Compound & Symmetry & System & Theory & Result & experimental value \\
\hline
As1 Ga1 La2 Pd2 & Imm2 & - & SevenNet-0 (machine-learned potential) & B$_0$ 77 GPa & - \\
ordered HgS$_{0.5}$Te$_{0.5}$ & R3m & under uniaxial strain of +1.5% in the [11$\bar{2}$0] direction, other dimensions fixed & DFT (LDA) & electronic DOS in a window of about ±0.2 eV centered on the Fermi energy 0.072 states/eV per atom; strain energy 1.222 meV atom⁻¹; uniaxial stress σ (positive in tension) 1.134 GPa & - \\
As5 Ga7 N2 & R3m & - & GFN1-xTB (tight binding) & mean atomic volume 20.8 A^3/atom & - \\
LiZnP & F-43m & -0.5% uniaxial strain along [001] & PET-OMat-S (machine-learned potential) & mean atomic volume 15.8 A^3/atom & unstrained LiZnP (F-43m): volume 16.08 Å³/atom (diffraction) \\